Simulation summary

When FeTi2Ga2 (space group P4/mbm, no. 127) is calculated with PET-OMat-S (machine-learned potential), the atomic volume is 15.0 Å^3/atom.
We ran GGA-PBEsol on Rh2Ni3 (space group Immm, no. 71) (+1.5% biaxial strain parallel to (001)) (remark: doubtful) and found that its net magnetization is 0.18 μ_B/atom.
Experimentally, HfTiO4 (orthorhombic alpha-PbO2 type, disordered, Pbcn) has a formation enthalpy of -2034 kJ/mol (powder, 298 K, oxide-melt solution calorimetry with tabulated oxide enthalpies). When HfTiO4 (space group Pmmn) is calculated with AM05 (remark: doubtful: it includes the strain energy of another functional's geometry), the enthalpy of formation is -3.23 eV/atom.
We ran Hartree-Fock on BeZnSiGeAs4 (space group C2) (C2 order) (remark: doubtful: it includes the strain energy of another functional's geometry) and found that its energy difference ΔE with respect to the I-4 ordered configuration is -6.081 meV/atom.
When Ta3Mo5 (space group Imm2, no. 44) (at p = 4 GPa) is calculated with MACE-MPA-0 (machine-learned potential), the atomic volume is 16.3 Å^3/atom.
We ran r²SCAN on RhPt2AlGa (space group Cmmm) and found that its lattice constant a is 2.932 Å, its unit-cell edge length b is 16.82 Å, its c-axis lattice parameter is 5.926 Å, its mass density is 13.41 g/cm³, its mean distance to the closest neighbouring atom is 2.555 Å and its minimum first-shell distance around Al is 2.546 Å.
We ran GW (G0W0 from r2SCAN) on Ge3SiC4 (space group P-6m2, no. 187) (+1% [11-20] uniaxial strain) and found that its calculated min. direct gap is 2.127 eV.
We ran AM05 on Au2CuSn (space group Fm-3m, no. 225) and found that its atomic volume is 17.4 Å^3/atom.
When CuNi2AuIn2 (space group Cmmm, no. 65) (+1.5% [001] uniaxial strain) is calculated with PET-OMAD-S (machine-learned potential), the atomic volume is 16.9 Å^3/atom.
We ran PET-OMat-S (machine-learned potential) on Zr4VGe3 (space group I4/mcm, no. 140) and found that its C44 is 31.24 GPa, its Poisson's ratio from the Hill-averaged bulk and shear moduli is 0.312, its longitudinal sound speed in the polycrystalline material is 5.255 km/s, its polycrystalline shear wave velocity is 2.745 km/s and its Debye temperature derived from elastic moduli is 346.1 K.
We ran LDA on Hf2TaRu (space group P4/mmm, no. 123) (remark: doubtful: it includes the strain energy of another functional's geometry) and found that its enthalpy of formation is -0.31 eV/atom.
When TiTa2W4 (space group C2/m, no. 12) is calculated with EAM (force field), the minimum optical phonon frequency ω_min at the Γ point (imaginary modes negative) is 102.6 cm-1.
We ran PET-OMat-S (machine-learned potential) on Pb3Cd2Se2Te3 (space group R3m, no. 160) and found that its C44 is 16.70 GPa, its Poisson's ratio from the Hill-averaged bulk and shear moduli is 0.347, its longitudinal sound speed in the polycrystalline material is 2.920 km/s, its polycrystalline shear wave velocity is 1.412 km/s and its Debye temperature derived from elastic moduli is 151.2 K.
When Cu2CdPbTe4 (space group I-42m, no. 121) is calculated with N12, the DOS near EF (about ±0.2 eV) is 0.229 states/eV per atom.
When Mg4Sc5Ni (space group P4/mmm) is calculated with LDA, the atomic volume is 20.4 Å^3/atom.
When Si5Se6 (space group C2/m) is calculated with BLYP (remark: doubtful: it includes the strain energy of another functional's geometry), the enthalpy of formation is 0.10 eV/atom.
In the lab, Lu2O3 (cubic, Ia-3) shows a band gap of 5.8 eV. We ran OFR2 on A-type Lu2O3 and found that its calculated band gap Eg is 3.95 eV.
We ran HSE on Hg5ZnSe5Te (space group Pmm2, no. 25) and found that its calculated band gap Eg is 0.00 eV.
We ran r2SCAN+rVV10 on Yb2O2S (space group P-3m1, no. 164) (at p = 3 GPa) (remark: 4f levels left out) and found that its harmonic mean of the directional hole effective masses is 0.892 m0.
When RaCaScPO6 (space group F-43m, no. 216) is calculated with PET-MAD-S 1.6 (machine-learned potential) (remark: without LO-TO splitting), the ω_max(Γ) is 750 cm-1.
When LaCrSe3 (space group R-3) is calculated with LDA (remark: doubtful: the result may have an error that comes from the set-up or the analysis), the max. atomic spin moment ms is 2.718 μB.
We ran GGA-PBEsol on MgCd5Te6 (space group C222, no. 21) and found that its effective mass of electrons is 0.08 m0.
We ran r²SCAN on CdSc2SnO6 (space group R3, no. 146) (+1% [0001] uniaxial strain, lateral dimensions fixed) and found that its calculated band gap Eg is 3.23 eV.
We ran LDA on MnAl12 (space group Im-3) (at 5 GPa) and found that its DOS near EF (about ±0.4 eV) is 0.275 states/eV per atom.